Computed values

- CuAgHgSiSeTe3 in #1: hybrid DFT (HSE06) computed band gap 0.81 eV
- NaLi2O3 in R32: DFT (r2SCAN) formation energy -1.27 eV/atom
- Mg4HgSeTe4 in #82: MACE-MPA-0 (machine-learned potential) lowest optical phonon at the zone centre (negative if imaginary) 38.61 cm⁻¹
- HfTiC in #69: DFT (r2SCAN) formation energy -0.31 eV/atom
- K2InH5 in #123: PET-MAD-S 1.6+D3(BJ) (machine-learned potential) formation energy -0.11 eV/atom
- CdSnS3 in #148: r2SCAN+D3(BJ) formation energy -0.66 eV/atom
- AsInO3 in Pna21: DFT (r2SCAN) volume 12.9 Å³/atom
- Rb2AgAlCl6 in Fm-3m: PBEsol+D3(BJ) computed smallest direct gap 2.115 eV
- δ-Pd2Al3 in #164, 4.5 GPa: DFT (LDA) volume 15.0 Å³/atom
- KGeP in #156: MS2 volume 25.1 Å³/atom
- 3C-AlN, +1% (001) biaxial strain: hybrid DFT (HSE06) computed smallest direct gap 5.421 eV; vs measured: AlN (F-43m): smallest direct gap 5.93 eV (film, spectroscopic ellipsometry)
- Y3Ag3ZrTe8 in #166: DFT (PBEsol) formation energy -0.81 eV/atom
- In6Te3Se2S in P1: DFT (r2SCAN) (remark: doubtful: it includes the strain energy of another functional's geometry) formation energy -0.52 eV/atom
- Ga5PAs3Sb in #160, under uniaxial strain of +2.25% in the [11-20] direction, other dimensions fixed: PET-OMat-S (machine-learned potential) lowest optical phonon at the zone centre (negative if imaginary) 38.69 cm⁻¹
- Hf3SSe5 in #146: optB88-vdW hole mass (harmonic mean over directions) 0.322 m_e
- Sc2PbTiO6 in #146: DFT (r2SCAN) computed smallest direct gap 2.981 eV
- BaMgAl3 in I-4m2: AM05 formation energy -0.15 eV/atom
- BaTiRuAs2 in #119: SevenNet-0 (machine-learned potential) volume 22.4 Å³/atom
- ZnSnO3 in #38: hybrid DFT (HSE06) volume 16.7 Å³/atom
- GaAl4N2As3 in R3m: AM05 volume 17.5 Å³/atom
- Ba2Ca4HfO8 in #139: DFT (PBEsol) mean electron effective mass 0.68 m_e
- Ba2N2H in #15, -1% (001) biaxial strain: DFT (r2SCAN) density of states within about 0.2 eV of the Fermi level 0.380 states/eV per atom, energy relative to the unstrained cell 0.553 meV/atom, mean in-plane stress, positive in tension -0.539 GPa
- SrCO3 in #160: DFT (PBEsol) lowest optical phonon at the zone centre (negative if imaginary) 119.4 cm⁻¹, mean electronic relative permittivity 2.903, long-wavelength refractive index (mean over directions) 1.704, birefringence (extraordinary less ordinary index) -0.206; vs measured: SrCO3 (Pnma): refractive index 1.61 (at 589 nm); SrCO3 (strontianite, Pnma): size of the birefringence 0.148 (at 589 nm)
- zinc blende CaSe: DFT (r2SCAN) mean lattice thermal conductivity at 300 K 8.215 W/(m K), mean lattice thermal conductivity at 300 K with a single isotope of each element 8.473 W/(m K)
- MgYIr2Ge2 in #164: HSE12s lowest optical phonon at the zone centre (negative if imaginary) 82.16 cm⁻¹
- Sr2K2AsPO8 in #38: hybrid DFT (HSE06) computed band gap 5.88 eV
- Nb6PdAu in #200: DFT (r2SCAN) volume 17.5 Å³/atom
- TiZr3O8 in I-42m: DFT (PBEsol) lowest optical phonon at the zone centre (negative if imaginary) 98.09 cm⁻¹
- HfTi2S6 in R-3: HSE06+D3 computed smallest direct gap 1.595 eV
- InCu2Ga3O6 in #12: r2SCAN+D3(BJ)-ATM formation energy -1.48 eV/atom
- CdSiF6 in R-3, +2% biaxial strain in the (10-10) plane: DFT (r2SCAN) volume 12.6 Å³/atom
- Ca2Pd3Ga in #166: SCAN volume 18.5 Å³/atom